Simulation summary

Ca2Cu (Pnma) by DFT-PBEsol -> volume per atom 29.3 Å^3/atom
LiFeP (100) (P4/nmm), 9.1 Å thick film by r2SCAN+rVV10 (remark: doubtful: it includes the strain energy of another functional's geometry) -> surface formation energy 1.93 J m⁻²
CaMg2Bi2 (P-3m1), neutral missing bismuth atom (VBi), 30 atoms per supercell by DFT-PBEsol -> calculated largest Eg near the Fermi energy 0.617 eV, calculated energy gap between occupied and unoccupied states 0.000 eV
WZ aluminum arsenide (10-10), 6.9 Å thick film by DFT (LDA) -> surface formation energy 0.78 J m⁻²
Si6Ge5Sn (P3m1), silicon-site cobalt (CoSi) (site 3 of 6), substitution level 1/18 by PET-OMat-S (machine-learned potential) -> substitution energy E_sub 1.71 eV
orthorhombic magnesium silicon nitride (Pna21), neutral missing nitrogen atom (VN) (site 1 of 2), 32-atom supercell, elemental reference states by DFT-PBE -> formation energy E_f 5.26 eV
LiAgTaNbTe6 (Cm) by PET-OMat-S (machine-learned potential) -> volume per atom 26.3 Å^3/atom
BaMgMnO3 (C2) by DFT-PBE -> maximum local spin moment 4.202 Bohr magnetons
ordered In0.5Ga0.5As (P1) by DFT-PBE -> calculated energy gap between occupied and unoccupied states 0.000 eV
orthorhombic Sb2Se3 (Pnma), sheet, 1 layer by DFT (LDA) -> ΔHf -0.12 eV atom⁻¹
Na2MgC2O6 (R-3) by DFT-PBE -> volume per atom 10.9 Å^3/atom; vs experimental value: volume = 10.52 Å³/atom (diffraction)
lonsdaleite-type tin (10-10), hydrogen-terminated film, 8.0 Å thick by PBE+D3 -> EA 3.89 eV